{"compound": "(100) Pb2HfF8 surface", "space_group": "C2/m", "method": "r2SCAN+rVV10", "surface energy [J m-2]": 0.33}
{"compound": "(100) La6MgCo2 surface", "space_group": "Immm", "system": "treated as non-magnetic", "method": "DFT-r2SCAN", "WF [eV]": 2.78}
{"compound": "In4Se3S2", "space_group": "C2/m", "method": "r2SCAN+rVV10", "modulus of rigidity [GPa]": 11, "Young's modulus of elasticity [GPa]": 27}
{"compound": "ZnGeF6", "space_group": "Fm-3m", "method": "DFT-r2SCAN", "bulk elastic modulus [GPa]": 100}
{"compound": "(10-13) LiNiSb2 surface", "space_group": "P-3m1", "system": "treated as non-magnetic", "method": "DFT-r2SCAN", "surface energy [J m-2]": 0.59}
{"compound": "Rh5GeSi2", "space_group": "Pbam", "method": "DFT-r2SCAN", "density ρ [g/cm³]": 9.80, "energy relative to competing phases [meV per atom]": 60, "E_coh per atom [eV atom⁻¹]": 5.70, "Fermi-level density of states [per eV per atom]": 0.53}
{"compound": "Mn2Sc2O7", "space_group": "Fd-3m", "method": "HSE06 (on a learned potential's structures, which DFT didn't relax again where its forces were small, with any size correction from that potential's own relaxations, and in HSE06's lattice)", "lowest barrier to long-range interstitial Cu migration with the HSE06 hybrid functional [eV]": 1.795}
{"compound": "LiLuW2O8", "space_group": "P2/c", "method": "DFT-r2SCAN", "electronic dielectric permittivity εel (r2SCAN meta-GGA)": 4.15}
{"compound": "alpha-CaAlF5", "method": "DFT-r2SCAN", "modulus of rigidity [GPa]": 40, "Young's modulus of elasticity [GPa]": 105}
{"compound": "hexagonal HfB2", "system": "treated as non-magnetic", "method": "DFT-r2SCAN", "density ρ [g/cm³]": 11.21, "E_coh per atom [eV atom⁻¹]": 7.32, "Fermi-level density of states [per eV per atom]": 0.088, "experimental value": "HfB2 (hexagonal, P6/mmm): density 11.2 g/cm³ (theoretical density), cohesive energy 7.24 eV per atom (atomization energy from thermochemical data at 298 K)"}
{"compound": "TiNb4In", "space_group": "Cmmm", "method": "DFT-PBEsol", "atomic volume [Å^3/atom]": 17.7}
{"compound": "InGaS3", "space_group": "Cmc21", "method": "HSE06+D3", "computed smallest direct band-gap energy Eg,dir [eV]": 3.00, "computed energy gap including spin-orbit interaction [eV]": 2.85, "density ρ [g/cm³]": 4.34, "energy relative to competing phases [meV per atom]": -10, "experimental value": "InGaS3 (P61): band gap 2.73 eV (imaging spectroscopic ellipsometry)"}